Simulation summary

r²SCAN+rVV10 gives trigonal Bi2SbTe3 (P-3m1) a V/N of 34.0 Å³/atom.
In experiments on CeTe3 (Ama2), the volume is 31.13 Å³/atom (diffraction). r²SCAN+rVV10 gives orthorhombic CeTe3 (Cmcm) a V/N of 31.3 Å³/atom.
DFT (r2SCAN) gives orthorhombic NbZr6Hf (Amm2) a V/N of 22.5 Å³/atom.
Experimentally, C6H6N2O2S (P21/c) has a volume of 10.78 Å³/atom (293 K, diffraction). r²SCAN+rVV10 gives C6H6N2O2S (P21/c) a V/N of 10.0 Å³/atom.
Experiment gives CdSe (P63mc) a volume of 28.05 Å³/atom (diffraction). r²SCAN+rVV10 predicts that orthorhombic CdSe (Pmmn) has a V/N of 30.6 Å³/atom.
DFT (r2SCAN) gives Hf5NbRu6 (Immm) a V/N of 16.6 Å³/atom.
DFT (r2SCAN) gives orthorhombic Pd3Ba4Ge (Pmm2) a V/N of 31.8 Å³/atom.
r²SCAN+rVV10 gives tetragonal YCeO2Br2 (P4mm) a V/N of 20.5 Å³/atom.